DFT results

HSE12 gives InGa2P2As (I-4m2) (at 1 GPa) a calculated bandgap energy of 1.96 eV. PET-OMat-S (machine-learned potential) gives B5N2P2As (#119) a volume per atom of 9.7 Å^3/atom. LDA gives ordered Mg0.2Cd0.4Hg0.4S (#160) a volume per atom of 24.1 Å^3/atom. LDA+SOC gives CaMgSbH (#129) a compression modulus of 46 GPa. r2SCAN predicts that KLi2F3 (#139) (remark: doubtful) has a directional harmonic mean hole mass ⟨1/m_h*⟩⁻¹ of 2.124 m₀. PBEsol predicts that HfNbGaC (P-3m1) (remark: without LO-TO splitting) has a maximum zone-center phonon frequency (no LO-TO splitting) of 637 cm-1. optB88-vdW gives NiCu3Ag2 (#164) (+2% uniaxial deformation along [0001]) a volume per atom of 14.0 Å^3/atom. LDA predicts that Rb3PTe4 (#217) (remark: doubtful: it includes the strain energy of another functional's geometry) has a ΔH_f of -0.56 eV/atom. HSE06 gives Cd3Mg2Te5 (Imm2) a calculated bandgap energy of 2.06 eV. In experiments on Cd0.6Mg0.4Te (alloy, F-43m), the band gap is 2.35 eV (film, 5 K). r2SCAN+rVV10 gives MgCdZnS3 (#186) a calculated bandgap energy of 2.28 eV. PET-OMat-S (machine-learned potential) gives ordered Fe4CoSn0.5Si0.5 (#139) a C44 of 93.81 GPa, a polycrystalline Poisson's ratio ν (Hill average) of 0.292, a polycrystalline longitudinal elastic wave velocity v_l of 5.558 km/s, a transverse acoustic velocity v_T in polycrystalline form of 3.014 km/s and a Debye temperature from elastic constants of 437.0 K. HSE06 gives NbWTe4 (#10) an electronic density of states near the Fermi level (within about 0.2 eV) of 0.391 states/eV per atom. PET-OMat-S (machine-learned potential) predicts that Zr2RuZn2 (#139) has a wavenumber of the lowest-lying optical phonon at the Brillouin zone centre (negative if imaginary) of 72.35 cm-1. AM05 gives K2NiF4-type Ba2RuO4 (I4/mmm) an electronic density of states near the Fermi level (within about 0.2 eV) of 0.562 states/eV per atom. r2SCAN predicts that HgHfCl6 (#148) (+3% uniaxial deformation along [0001]) has an a of 6.310 Å, a unit-cell parameter c of 18.06 Å, a mass density of 4.735 g/cm3, a mean distance to the closest neighbouring atom of 2.490 Å, a minimum first-shell distance around Cl of 2.461 Å and a distance from Cl to its farthest first-shell neighbor of 2.697 Å. r2SCAN predicts that FeCo3B2 (#42) has a volume per atom of 8.7 Å^3/atom. rVV10 gives LaPtI (#164) ((0001) in-plane biaxial strain of +0.75%) a strain energy per atom of 0.685 meV atom⁻¹ and a mean biaxial stress (tension positive) of 0.432 GPa. PBEsol predicts that NbW2CN2 (#8) has a compression modulus of 385 GPa. PBEsol+U gives VInF3 (#221) ((111) in-plane biaxial strain of -3%) a magnetic moment of 0.00 μB per atom. r2SCAN gives TlBr2I (#12) a directional harmonic mean hole mass ⟨1/m_h*⟩⁻¹ of 1.171 m₀. r2SCAN+rVV10 predicts that NbF4 (niobium tetrafluoride) (#139) (-1% uniaxial deformation along [100]) has a volume per atom of 12.8 Å^3/atom. optB88-vdW predicts that Cd3MgO4 (Pmmm) (on the lattice of Ca3MgO4) has a calculated bandgap energy of 0.00 eV. RPA@r2SCAN predicts that ScGa2 (#191) (remark: doubtful: it includes the strain energy of another functional's geometry) has a ΔH_f of -0.57 eV/atom. PET-OMat-S (machine-learned potential) gives TiMoSiC3 (#156) a wavenumber of the lowest-lying optical phonon at the Brillouin zone centre (negative if imaginary) of 56.27 cm-1.